Simulation summary

rhombohedral MoSiC2 [R3m] (ε_biax = +2.4% in the (10-10) plane, all other strains zero) was studied in PBE, where its average nearest-neighbour interatomic distance equals 1.965 Å, its minimum first-shell coordination distance d_min of C equals 1.894 Å and its longest C bond length in the first coordination shell equals 2.047 Å.
SrMnPb2 [I4/mmm] was studied in SCAN (remark: not the ground state), where its total magnetic moment per atom equals 1.04 Bohr magnetons per atom.
Within PBE+U, AgCuMn2O4 [P63/mmc] is found to have a total magnetic moment per atom of 1.00 Bohr magnetons per atom.
monoclinic AgAuPt2 [P2/m] was studied in LDA (remark: doubtful), where its average Fermi velocity equals 6.453 10⁵ m/s.
TiCrN2 [P-3m1] was studied in r²SCAN, where its total magnetic moment per atom equals 0.66 Bohr magnetons per atom.
SiP2O7 [P63/m] (started as P63/m) was studied in HSE06@PBE, where its theoretical electronic band gap equals 8.13 eV.
Within PBE, cubic MgCsF3 [Pm-3m] (keeping the RbMgF3 lattice) is found to have an average nearest-neighbour interatomic distance of 2.232 Å and an average distance from the Cs site to its 12 nearest neighbors of 2.915 Å.
trigonal HgCdSe2 [P3m1] (uniaxial [1-100] strain of -1.2%) was studied in optB88-vdW, where its energy difference ΔE with respect to the unstrained lattice equals 0.416 meV per atom and its σ (uniaxial, tension positive) equals -0.359 GPa.
NiSnSb2 [R3m] was studied in LAK (remark: doubtful: it includes the strain energy of another functional's geometry), where its ΔEf equals 0.17 eV per atom.
Within PBE, tetragonal RuSrBaO4 [I4mm] (-4.5% (001) biaxial strain) is found to have a DOS within ~0.2 eV of EF of 0.380 states/eV per atom, an energy difference ΔE with respect to the unstrained lattice of 59.73 meV per atom and a mean in-plane stress σ∥ (positive = tensile) of -16.91 GPa.
tetragonal Co6FeMn [P4/mmm] (+2.4% (100) biaxial strain) was studied in PET-OMat-S (machine-learned potential) (remark: doubtful), where its volume equals 10.9 A^3/atom.
Within r²SCAN, hexagonal MoTiN2 [P-6] (uniaxial [11-20] strain of +2%) is found to have an energy difference ΔE with respect to the unstrained lattice of 4.610 meV per atom and a σ (uniaxial, tension positive) of 7.314 GPa.
Within r²SCAN, hexagonal Ni6PSn2 [P-62m] is found to have a density of states at the Fermi level of 0.254 states/eV per atom.
trigonal GaIn5P6 [P31m] was studied in PET-OMAD-S (machine-learned potential), where its lowest optical-branch frequency at the BZ center (negative for an imaginary mode) equals 53.27 cm⁻¹.
GeSi2O6 [C2] (+2.4% biaxial strain in the (001) plane) was studied in SevenNet-l3i5 (machine-learned potential), where its energy difference ΔE with respect to the unstrained lattice equals 3.492 meV per atom and its mean in-plane stress σ∥ (positive = tensile) equals 1.657 GPa.
Within MS2, rhombohedral Ge7C5 [R3] (remark: doubtful: it includes the strain energy of another functional's geometry) is found to have a ΔEf of 0.56 eV per atom.
In experiments on AlB2 (P6/mmm), the highest zone-centre phonon is 980 cm⁻¹ (hexagonal AlB2-type, Raman scattering). Within PBEsol, hexagonal AlB2 [P6/mmm] (remark: without LO-TO splitting) is found to have a top zone-centre optical mode of 991 cm⁻¹.
Within LDA, GaAlN2 [P3m1] (-1% uniaxial strain along [11-20]) is found to have an energy difference ΔE with respect to the unstrained lattice of 1.180 meV per atom and a σ (uniaxial, tension positive) of -3.150 GPa.
Within PBEsol, orthorhombic Al7CuCo4Rh2 [Amm2] (strained +3.6% in shear between [100] and [010]) is found to have a DOS within ~0.4 eV of EF of 0.443 states/eV per atom and an energy difference ΔE with respect to the unstrained lattice of 6.579 meV per atom.
CdCl2-type NiCl2 (+2% (0001) biaxial strain) was studied in rev-vdW-DF2 (remark: without LO-TO splitting), where its top zone-centre optical mode equals 257 cm⁻¹.
Within SevenNet-0 (machine-learned potential), monoclinic Zr3Sr5Si8 [C2] is found to have a volume of 23.9 A^3/atom.
BaSrTi2O6 [P4/mmm] (-3% biaxial strain in the (110) plane) was studied in PET-MAD-S 1.6 (machine-learned potential), where its volume equals 11.8 A^3/atom.
trigonal Be2PI [P3m1] was studied in LDA, where its theoretical direct band gap equals 2.964 eV.
Experiment gives unstrained Sb2O5 (C2/c) a density of 6.7 g/cm³. monoclinic Sb2O5 [P21/c] (-1.6% (100) biaxial strain) was studied in r²SCAN, where its lattice parameter a equals 9.908 Å, its b lattice parameter equals 4.770 Å, its c equals 7.092 Å, its calculated density equals 6.833 g/cm^3, its average nearest-neighbour interatomic distance equals 1.929 Å and its minimum first-shell coordination distance d_min of O equals 1.877 Å.